Simulation summary

BAlN₂ [P6̄m2] | DFT-r2SCAN | ΔHf -0.55 eV/atom
2H-germanium, under biaxial strain of +1.5% in the (0001) plane | DFT-PBE (remark: doubtful; without LO-TO splitting) | ω_max(Γ) 277 cm^-1; vs lab value: unstrained Ge (4-layer polytype, P63/mmc): highest zone-centre phonon = 299 cm⁻¹ (powder, Raman)
ordered InCl₀.₇₅Br₀.₂₅ [P4/mmm], P = 4.5 GPa | DFT-PBEsol (remark: doubtful: the gap is so narrow that the bands may be inverted) | CBM effective mass 0.06 m_0
vanadium ruthenium sulfide (VRuS₄) [P2₁/c], P = 5 GPa | DFT-PBE | magnetization M 0.50 μ_B/atom
yttrium scandium aluminum nitride (Y₂Sc₂AlN₅) [I4/mmm] | DFT-PBE | volume per atom 12.5 Å³ per atom
ZrSiN2 [P4/mmm] | MACE-MPA-0 (machine-learned potential) | single-crystal elastic constant C44 4.61 GPa | Poisson's ratio (Voigt–Reuss–Hill average) 0.404
SnGe2Si [Cm], +3% uniaxial strain along [100] | GFN1-xTB (tight binding) | volume per atom 25.8 Å³ per atom
NbWC2 [Pmmm], at 3 GPa | DFT-r2SCAN | volume per atom 11.9 Å³ per atom
Ge7Sn [P3m1], +1% biaxial strain in the (0001) plane | r2SCAN+rVV10 | energy relative to the unstrained structure 2.434 meV/atom | ⟨σ∥⟩ (tension positive) 1.589 GPa
Zr4O7Te [Pmm2] | MACE-MPA-0 (machine-learned potential) (remark: doubtful: it relaxed to a cell whose proportions differ from the given one's by over 8%) | volume per atom 15.6 Å³ per atom
BN (boron nitride), ultrathin sheet | revPBE+D3(BJ) | E_vac − E_CBM 1.05 eV
lead zirconium niobium oxide (Pb₂ZrNbO₆) [P4mm] | AM05 (remark: doubtful: it includes the strain energy of another functional's geometry) | ΔHf -2.18 eV/atom